With MACE-MPA-0 (machine-learned potential), we obtain for Fe3Co2Ni (Cmmm) (-0.75% biaxial strain in the (010) plane) a V/N of 11.6 A^3/atom.
With PBE+D3(BJ), we obtain for Nb1 S2 Se2 W1 (P3m1) a V/N of 19.2 A^3/atom.
Measurements on LiI (Fm-3m) find a volume of 27.00 Å³/atom (diffraction). With PBE+D3(BJ), we obtain for rock-salt LiI a V/N of 25.2 A^3/atom.
With DFT-LDA, we obtain for LiCO2 (P21/c) a V/N of 8.7 A^3/atom.
Calculations on FeNi3B2 (Fmm2) (+1.5% biaxial strain in the (100) plane) with PET-OMat-S (machine-learned potential) yield a V/N of 8.9 A^3/atom.
Calculations on V2MoRu intermetallic (Fm-3m) (under 4.5 GPa) with DFT (r2SCAN) yield a V/N of 13.6 A^3/atom.
With EAM (force field), we obtain for CoNi3 intermetallic (R-3m) ((0001)-plane biaxial strain: -1.5%) a V/N of 10.8 A^3/atom.
Calculations on Na2AgBiSb2 (sodium silver bismuth antimonide) (P-4m2) with RPBE yield a V/N of 31.2 A^3/atom.
Calculations on CdZn3Te4 (cadmium zinc telluride) (Pm) with DFT (PBEsol) yield a V/N of 29.2 A^3/atom.
With PBE+D3(BJ), we obtain for KNaZn2F6 (Fm-3m) (at 9 GPa) a V/N of 12.2 A^3/atom.
Calculations on CoNi4Si10 (Immm) with GFN1-xTB (tight binding) yield a V/N of 14.6 A^3/atom.
Measurements on unstrained BN (P63/mmc) find a volume of 9.04 Å³/atom (diffraction). With optB88-vdW, we obtain for h-BN ((0001)-plane biaxial strain: -1%) a V/N of 8.8 A^3/atom.
Calculations on C3 Si2 Sn1 (Cm) ((001)-plane biaxial strain: +1.5%) with PET-OMat-S (machine-learned potential) yield a V/N of 12.7 A^3/atom.
With DFT (PBEsol), we obtain for Hg6SeS2Te3 (P31m) (-0.75% biaxial strain in the (10-10) plane) a V/N of 30.2 A^3/atom.
In experiments on VC (Fm-3m), the volume is 9.14 Å³/atom (diffraction). With AM05, we obtain for rock-salt VC (Fm-3m) a V/N of 8.7 A^3/atom.
With PET-OMat-S (machine-learned potential), we obtain for W3CrO12 (P4) a V/N of 13.8 A^3/atom.
Calculations on MgCd2Te3 (magnesium cadmium telluride) (P63mc) with DFT (r2SCAN) yield a V/N of 34.8 A^3/atom.
In the lab, NaAuTe (P63/mmc) shows a volume of 25.54 Å³/atom (diffraction). Calculations on NaAuTe (P63/mmc) with vdW-DF yield a V/N of 28.3 A^3/atom.
With RPBE, we obtain for InAgO (indium silver oxide) (P4/mmm) a V/N of 19.0 A^3/atom.
Calculations on CdZn2S3 (cadmium zinc sulfide) (P3m1) ((0001)-plane biaxial strain: +0.8%) with Stillinger-Weber (force field) yield a V/N of 21.6 A^3/atom.
With PBE+U, we obtain for Sr2CrV2O9 (strontium chromium vanadium oxide) (Cc) a V/N of 13.7 A^3/atom.
Calculations on YSc2AlN4 (R3m) with PET-MAD-S 1.6 (machine-learned potential) yield a V/N of 11.3 A^3/atom.
Experiment gives NaZnSb (P4/nmm) a volume of 24.61 Å³/atom (diffraction). With MACE-MPA-0 (machine-learned potential), we obtain for NaZnSb (sodium zinc antimonide) (P4/nmm) a V/N of 25.3 A^3/atom.
Calculations on CaZrMn2Co2 intermetallic (Imm2) ((001)-plane biaxial strain: -1%) with SevenNet-l3i5 (machine-learned potential) yield a V/N of 14.7 A^3/atom.
Measurements on unstrained CuAl2 (I4/mcm) find a volume of 14.96 Å³/atom (diffraction). Calculations on CuAl2 intermetallic (I4/mmm) ((001)-plane biaxial strain: -1.2%) with DFT (r2SCAN) yield a V/N of 14.0 A^3/atom.
With PET-OMAD-S (machine-learned potential), we obtain for SrAl2HfO6 (P4/mmm) (at 6 GPa) a V/N of 9.7 A^3/atom.
With DFT (PBEsol), we obtain for HfZrSe4 (hafnium zirconium selenide) (R-3m) a V/N of 21.1 A^3/atom.
With PBE+D3(BJ), we obtain for S2 Se1 Sn2 Te1 (P3m1) a V/N of 25.2 A^3/atom.
With DFT (PBE), we obtain for LaLuAl2O6 (lanthanum lutetium aluminum oxide) (I-42m) (uniaxial strain ε = +3.6% along [001]) a V/N of 10.7 A^3/atom.
Calculations on AlGaMgO4 (aluminum gallium magnesium oxide) (R3m) with MACE-MPA-0 (machine-learned potential) yield a V/N of 10.6 A^3/atom.
Calculations on TaGe (F-43m) (at 4 GPa) with DFT (PBEsol) yield a V/N of 23.2 A^3/atom.
Calculations on MgZn2O3 (magnesium zinc oxide) (C2/m) (uniaxial strain ε = +1.6% along [100]) with DFT-LDA yield a V/N of 9.5 A^3/atom.